When Cs2Cd3Te4 (Ibam) is measured, the band gap is 2.45 eV (direct). Cs$_2$Cd$_3$Te$_4$ (space group Ibam) was studied in revPBE, where its calculated band gap equals 1.65 eV.
Within HSE06+D3, Li2SO4·H2O (space group P21) is found to have a calculated band gap of 7.87 eV.
Measurements on AgBiP2S6 (P-1) find a band gap of 1.7 eV (powder, 295 K, diffuse reflectance). Within r2SCANh, AgBiP$_2$S$_6$ (space group P-1) (r2SCAN+rVV10 optimized structure) is found to have a calculated band gap of 1.92 eV.
Experiment gives BiI3 (R-3) a band gap of 1.69 eV (optical absorption). rhombohedral bismuth(III) iodide (r2SCAN+rVV10 optimized structure) was studied in hybrid DFT (HSE06), where its calculated band gap equals 3.07 eV.
Within r2SCANh, delta-CsPbI3 (space group Pnma) is found to have a calculated band gap of 3.37 eV.
When AgCd2GaS4 (Pmn21) is measured, the band gap is 2.15 eV (300 K). Within r2SCANh, wurtz-stannite AgCd$_2$GaS$_4$ (with r2SCAN cell and atomic positions) is found to have a calculated band gap of 2.21 eV.
Experiment gives Fe4CeP12 (Im-3) a band gap of 0.1 eV (filled skutterudite, NMR). filled skutterudite Fe<sub>4</sub>CeP<sub>12</sub> (space group Im-3, #204) (based on the r2SCAN crystal structure) was studied in DD-RSH-CAM with spin-orbit coupling, where its calculated band gap equals 0.93 eV.
KB6 (space group Pm-3m) was studied in optB88-vdW, where its calculated band gap equals 0.00 eV.
Experimentally, CuBr (F-43m) has a band gap of 2.98 eV (zincblende). Within LC-ωPBE, zinc-blende copper monobromide (with r2SCAN cell and atomic positions) is found to have a calculated band gap of 7.07 eV.
Within HSE06+D3, inverse spinel cupric ferrite (space group Imma) (remark: D3 may have made this false) is found to have a calculated band gap of 2.59 eV.
Measurements on Sb5O7I (P21/c) find an optical gap of 3.3 eV (2MC, single crystal, 298 K, optical absorption edge). 2MC-Sb$_5$O$_7$I was studied in DFT (r2SCAN), where its calculated band gap equals 3.02 eV.
In experiments on CuGaTe2 (I-42d), the band gap is 1.24 eV (chalcopyrite). Within mBJ, chalcopyrite CuGaTe2 (space group I-42d) (on the r2SCAN+rVV10 structure) is found to have a calculated band gap of 1.16 eV.
Experiment gives MoO3 (Pnma) a band gap of 3.2 eV (orthorhombic alpha-MoO3). alpha-MoO3 (space group Pnma) (on the r2SCAN+rVV10 structure) was studied in DD-r2SCANH with spin-orbit coupling, where its calculated band gap equals 3.85 eV.
Within CAM-B3LYP, In$_2$BP$_3$O$_{12}$ (space group P6$_3$/m) (with r2SCAN cell and atomic positions) is found to have a calculated band gap of 9.31 eV.
Within r2SCAN with spin-orbit coupling, Sn$_2$Ta$_2$O$_7$ (space group Fd-3m) (with r2SCAN cell and atomic positions) is found to have a calculated band gap of 1.60 eV.
In experiments on Te (P3121), the band gap is 0.33 eV (hexagonal). Within HSE06, corrected for spin-orbit coupling, t-tellurium is found to have a calculated band gap of 0.80 eV.